At the PBE level, Si₄GeC₃ [P-43m, cubic] ((110)-plane biaxial strain: -1%) shows a volume per atom of 13 Å³/atom.

According to PBEsol, PdNiGe [P4/nmm] (+1.5% biaxial strain in the (001) plane) has a volume per atom of 14 Å³/atom.

According to PBE, Ga₂AsSb [P3m1, trigonal] has a volume per atom of 27 Å³/atom.

According to MACE-MPA-0 (machine-learned potential), zeta-Nb₄C₃ ([11-20] axis strained uniaxially by -0.5%) (remark: doubtful: the cells may differ in a second way, such as a distortion that only some of them made, so their differences needn't come from the stated change) has a volume per atom of 13 Å³/atom.

At the LDA level, CoNiSi₂ [P2₁, monoclinic] shows a volume per atom of 10 Å³/atom.

According to r2SCAN+rVV10, Sn2SeTe [P4/mmm] (+1.5% biaxial strain in the (100) plane) has a volume per atom of 30 Å³/atom.

According to PBEsol, inverse perovskite La₃InN has a volume per atom of 26 Å³/atom. In the lab, it shows a volume of 26.96 Å³/atom (diffraction).

At the PBEsol level, Cs2CuAsBr6 [P4/mmm] shows a volume per atom of 30 Å³/atom.

At the PBE level, niobium digermanide [I4/mmm, tetragonal] (optimized from the MoSi₂ prototype) shows a volume per atom of 16 Å³/atom.

According to rev-vdW-DF2, W2SSe2Te [P3m1] (P3m1 order with 10% unlike pairs) has a volume per atom of 21 Å³/atom.

According to LAK, SiSn [I-4m2] has a volume per atom of 22 Å³/atom.

According to rSCAN, Al₄PAs₃ [Cm, monoclinic] has a volume per atom of 22 Å³/atom.

At the PBEsol level, HfZr₂O₆ [C2, monoclinic] shows a volume per atom of 25 Å³/atom.

According to PBE, NaLiTa₂O₆ [R32, rhombohedral] ([1-100] axis strained uniaxially by +3%) has a volume per atom of 12 Å³/atom.

At the r2SCAN+D3(BJ) level, Zn₂SeTe [P3m1, trigonal] shows a volume per atom of 25 Å³/atom.

According to PBEsol, HgCd₇S₆Te₂ [P3m1, trigonal] has a volume per atom of 27 Å³/atom.

According to PBE, CeNi₄Si [Cmmm, orthorhombic] ((001)-plane biaxial strain: +1.5%) has a volume per atom of 14 Å³/atom.

According to PBE, Fe₄GeSi₃ [R3, rhombohedral] ((0001)-plane biaxial strain: +2%) has a volume per atom of 12 Å³/atom.

According to PBE, InGaBi₂ [R-3m, rhombohedral] has a volume per atom of 29 Å³/atom.

At the PET-OMAD-S (machine-learned potential) level, rutile-type tungsten dioxide ((001)-plane biaxial strain: +2.4%) shows a volume per atom of 11 Å³/atom. In experiments on unstrained WO2 (P21/c), the volume is 11.09 Å³/atom (diffraction).

According to r²SCAN, Li2RhInO4 [P-3m1] has a volume per atom of 13 Å³/atom.

At the MACE-MPA-0 (machine-learned potential) level, Ti₂TaPd₃Si₃ [Amm2, orthorhombic] shows a volume per atom of 15 Å³/atom.

According to GFN1-xTB (tight binding), Ga₃P₂As [I-4m2, tetragonal] has a volume per atom of 23 Å³/atom.

At the rev-vdW-DF2 level, hexagonal Ge₂Bi₂Te₅ [P-3m1, trigonal] shows a volume per atom of 31 Å³/atom.

According to MEAM (force field), MoPt2-type VPt₂ [Immm, orthorhombic] has a volume per atom of 14 Å³/atom. Experimentally, VPt2 (Immm) has a volume of 14.39 Å³/atom (diffraction).

According to PET-OMat-S (machine-learned potential), PdB [Pnma] (remark: doubtful: it relaxed to a cell whose proportions differ from the given one's by over 8%) has a volume per atom of 11 Å³/atom.

At the PBE level, LuAl₃O₆ [R3, rhombohedral] ((11-20)-plane biaxial strain: +0.75%) shows a volume per atom of 10 Å³/atom.

According to PBEsol, Al3PAs2 [Imm2] has a volume per atom of 22 Å³/atom.

According to PBEsol, TaOs₂Al [Fm-3m, cubic] has a volume per atom of 15 Å³/atom.

At the PBEsol+U level, CaPbTi₂O₆ [P4/mmm, tetragonal] (P = 8 GPa) shows a volume per atom of 11 Å³/atom.

According to PBEsol, TaGe [F-43m] has a volume per atom of 24 Å³/atom.

At the WC level, Sr2PdO3 [Immm] (+1% uniaxial strain along [001]) shows a volume per atom of 15 Å³/atom. As measured, unstrained Sr2PdO3 (Immm) has a volume of 15.10 Å³/atom (diffraction).